Calculated properties

DFT (PBE) run on PdTeSe (space group P3m1), (11-20) surface, 5.9 Å film finished: work function Φ = 4.98 eV
DFT-LDA run on GeSb2STe3 (space group R3m) finished: theoretical HOMO-LUMO energy gap ΔE_HL = 0.050 eV
PBEsol+D3 run on orthorhombic Ag3Sb (100) (space group Pmmn, No. 59), 9.8 Å thick layer finished: average DOS within approximately ±0.2 eV of the Fermi level = 0.209 states/eV per atom
DFT (PBE) run on orthorhombic CoFe3NiPd (010) (space group Amm2, No. 38), 7.4 Å thick layer finished: specific surface energy = 2.11 J/m^2
DFT (r2SCAN) run on rhombohedral Al2PSb (space group R3m, No. 160) (remark: doubtful: it includes the strain energy of another functional's geometry) finished: formation energy = -0.41 eV per atom
DFT (r2SCAN) run on LuAlO3 (space group R3c), Cd substituting for Al, 12.5% Cd finished: cell parameter a = 5.291 Å, unit cell dimension c = 13.13 Å, average distance from the dopant site to its 6 nearest neighbors = 2.168 Å, ΔV/V (per-atom volumes) = 6.303 %
DFT (PBE) run on trigonal Cd3SSeTe (space group P3m1, No. 156), neutral native cadmium interstitial (Cd_i), 24-atom simulation cell, with respect to the elemental phases finished: E_form = 1.83 eV
WC run on ruthenium (0001), 8.6 Å thick layer finished: average DOS within approximately ±0.2 eV of the Fermi level = 1.257 states/eV per atom
DFT (PBE) run on rhombohedral thallium bismuth selenide (space group R-3m, No. 166), neutral bismuth-on-thallium antisite (BiTl), calculated in a cell of 28 atoms finished: average outward displacement of the defect's nearest neighbors = -0.195 Å, maximum atomic displacement in the host lattice = 0.203 Å
DFT-LDA run on silicon (001), 5.4 Å thick hydrogen-passivated film finished: CBM depth below vacuum = 3.60 eV
MACE-MPA-0+D3(BJ) (machine-learned potential) run on rhombohedral Co4GeSi3 (space group R3, No. 146), neutral cobalt vacancy (VCo) (next to 6 Co, 2 Ge and 5 Si), 32-atom simulation cell, with respect to the elemental phases finished: E_form = 1.53 eV
DFT (PBE) run on bismuth(III) sulfide, 2D sheet finished: IP = 6.44 eV
DFT-LDA run on CaMoO4 (space group I41/a), (001) surface, 5.5 Å film finished: CBM depth below vacuum = 3.93 eV
DFT (PBEsol) run on Li2TaNbO6 (space group R3), neutral Nb vacancy, 40-atom cell, from the pure elements finished: E_form = 17.89 eV
DFT (PBE) run on rock salt hafnium nitride finished: volume = 11.8 Å3/atom; vs experimental value: volume = 11.53 Å³/atom (diffraction)
r2SCAN+rVV10 run on orthorhombic Cs2O3Pb (space group Cmc2_1, No. 36), antimony dopant on a lead site (SbPb), 1 in every 6 substituted (remark: doubtful: the moment doesn't fit the electron count, so bands are partly filled on this k-mesh) finished: cell spin magnetic moment = 0.506 μ_B, highest spin magnetic moment among all atomic sites = 0.071 μ_B
HSE06@PBE run on Mg3Zn3Te2Se4 (space group Cm) finished: theoretical bandgap = 2.44 eV
DFT (PBEsol) run on tetragonal CoFe2V (space group P4/mmm, No. 123) (remark: doubtful; without LO-TO splitting) finished: top zone-centre optical mode = 289 cm^-1
DFT (PBE) run on corundum-type V2O3 (space group R-3c) finished: average DOS within approximately ±0.4 eV of the Fermi level = 0.868 states/eV per atom, highest spin magnetic moment among all atomic sites = 1.076 μ_B; vs experimental value: ordered moment = 1.2 μB (for V)
DFT (PBEsol) run on monoclinic tantalum diarsenide (space group C2/m, No. 12), phosphorus dopant on an arsenic site (PAs) (5-fold site), 4.17% P substitution finished: cell parameter a = 9.316 Å, lattice constant b = 3.371 Å, unit cell dimension c = 7.745 Å, average distance from the dopant site to its 5 nearest neighbors = 2.656 Å, ΔV/V (per-atom volumes) = -0.461 %
PBE+D3(BJ) run on trigonal Hf2NbS2Te4 (space group P3m1, No. 156), selenium dopant on a sulfur site (SeS) (next to 3 Hf), 1 in every 8 substituted finished: energy of substitution = 0.54 eV
MACE-MPA-0 (machine-learned potential) run on monoclinic Ge2Si5 (space group Cm, No. 8), neutral silicon vacancy (VSi) (site 6 of 10), in the silicon-rich limit, using a cell of 42 atoms finished: E_form = 2.06 eV
HSE06@PBE run on rhombohedral Hf2S6Zr (space group R-3, No. 148) finished: theoretical bandgap = 1.72 eV
DFT-LDA run on orthorhombic CHfZr (100) (space group Pmn2_1, No. 31), 10.0 Å thick layer finished: mean nearest-neighbour (NN) spacing = 2.186 Å, distance between the top and bottom atomic planes of the slab = 8.197 Å, shortest interatomic distance = 2.104 Å